Formula; Space group; Functional; Atomic volume [Å³/atom]; experimental value
orthorhombic Ba2ZnO3; Immm; hybrid DFT (HSE06); 18; Ba2ZnO3 (C2/c): volume 17.36 Å³/atom (diffraction)